Computed values

B2 barium sulfide (external pressure of 1.5 GPa) was studied in PBEsol+D3(BJ) (remark: doubtful), where its hole conductivity effective mass (directional harmonic mean) equals 0.379 m_e.
2H-tantalum disulfide was studied in SevenNet-l3i5 (machine-learned potential) (remark: doubtful: it includes the strain energy of another functional's geometry), where its formation enthalpy equals -1.04 eV per atom. In the lab, TaS2 (P63/mmc) shows a formation enthalpy of -354 kJ/mol (powder, Kubaschewski's thermochemical tables).
Within optB88-vdW, Nb2Ir2In [P4/mbm] (lattice fixed to that of Nb2Co2In) is found to have a DOS within ~0.2 eV of EF of 0.577 states/eV per atom.
Within r²SCAN, Co2Al5 [R-3m] (opposite spins on successive (11-20) layers) (remark: doubtful: it includes the strain energy of another functional's geometry) is found to have an energy difference ΔE relative to the calculation started from ferromagnetic (FM) order of 17.56 meV per Co atom.
Fe2Co7Pd3 [Cm] was studied in HSE12s, where its net magnetic moment μ equals 1.85 μB/atom.
cubic barium zirconate was studied in HSE06, where its volume equals 14.7 Å³/atom. In experiments on it, the volume is 14.73 Å³/atom (diffraction).
Within vdW-DF3-opt2, MoVGaC [P-3m1] is found to have a DOS within ~0.2 eV of EF of 0.526 states/eV per atom.
Within WC, ordered Hf0.125Zr0.875 [Immm] (+2.4% (100) biaxial strain) is found to have a DOS within ~0.2 eV of EF of 1.182 states/eV per atom.